DFT results

Ba2 O1 S3 Ti1 (space group Immm)
functional: PBEsol+U
remark: doubtful
electron band mass: 0.76 m_e

2H-stannic sulfide (space group P-3m1)
functional: sX-LDA
V/N: 22 Å^3/atom

Al1 Mo1 Ni2 (space group P63/mmc)
functional: WC
V/N: 13 Å^3/atom

LiAt (space group F-43m)
functional: hybrid DFT (HSE06)
calculated lowest direct band-gap energy E_dir: 4.071 eV

Cs3 O2 S2 Ta1 (space group Imm2), at a pressure of 1 GPa
functional: DSH
calculated lowest direct band-gap energy E_dir: 5.738 eV

BiAlSe3 (space group R3m)
functional: AFQMC
atomization energy per atom: 3.466 eV per atom

VIrRhZn (space group Imm2)
functional: DFT-LDA
DOS within ~0.4 eV of EF: 0.729 states/eV per atom

Cu4 Hf1 Pt1 (space group F-43m)
functional: DFT (PBEsol)
calculated band gap Eg: 0.0 eV

ordered In0.5Al0.5P (space group P-4m2), at a pressure of 1 GPa
functional: DD-r2SCANH
calculated lowest direct band-gap energy E_dir: 2.330 eV
lab value: In0.5Al0.5P (alloy, F-43m): smallest direct gap = 2.69 eV (film, 5 K)

Ga2 Sb1 (space group P63/mmc), [0001] axis strained uniaxially by +1.2%
functional: DFT (r2SCAN)
remark: without LO-TO splitting
highest phonon wavenumber at q = 0 (without LO–TO splitting): 131 1/cm

S1 Te1 (space group P63/mmc)
functional: SCAN+rVV10
remark: doubtful
⟨vF⟩: 6.681 10⁵ m/s

zinc-blende AlAs (space group F-43m), +2.4% shear strain between [001] and [110]
functional: DFT (r2SCAN)
E(ε) − E(0): 2.407 meV/atom
shearing stress (τ): 1.406 GPa

ordered Rb0.5Cs0.5YS2 (space group P-6m2)
functional: DFT (PBEsol)
bulk modulus: 46 GPa

K4Li4TeSe3 (space group Pm)
functional: DFT (PBEsol)
formation enthalpy: -1.1 eV per atom

Sc3AuIn2Al3 (space group P-62m)
functional: rSCAN
DOS within ~0.2 eV of EF: 0.415 states/eV per atom

B3 Ga5 P8 (space group R3m)
functional: DFT (PBEsol)
V/N: 17 Å^3/atom

ordered Sn0.5Ge0.5S0.25Se0.75 (space group R3m)
functional: DFT (r2SCAN)
formation enthalpy: -0.3 eV per atom

ordered Cs2.5Na0.5H2F (space group Cmmm)
functional: DFT (r2SCAN)
V/N: 28 Å^3/atom

Al1 Sb3 W2 (space group P-4m2)
functional: optB88-vdW
formation enthalpy: 0.4 eV per atom

Al2 Ni3 Ta1 (space group P4/mmm)
functional: optPBE-vdW
DOS within ~0.2 eV of EF: 0.692 states/eV per atom

BaZn2Ni (space group R-3m)
functional: MACE-MPA-0 (machine-learned potential)
elastic constant C44: 12.89 GPa
ν (Hill average): 0.310
longitudinal wave speed cL in a polycrystal: 3.592 km s⁻¹
transverse sound velocity vt of the polycrystalline aggregate: 1.885 km s⁻¹
elastic-constant Debye temperature TD: 218.3 K

Lu1 Se8 V2 Y1 (space group I-4)
functional: DFT (r2SCAN)
remark: doubtful: the cell and its end members may not have kept one structure
alloy formation enthalpy from the I41/a parent compounds YVSe4 and LuVSe4: 0.515 meV/atom

TaRuCo (space group P63/mmc), +3% uniaxial strain along [0001], other dimensions held
functional: DFT (r2SCAN)
DOS within ~0.2 eV of EF: 0.602 states/eV per atom
E(ε) − E(0): 16.91 meV/atom
uniaxial stress (tension positive): 12.76 GPa

Ca4 Se5 Sr2 Te1 (space group C2)
functional: GW (G0W0 from PBE)
calculated band gap Eg: 3.3 eV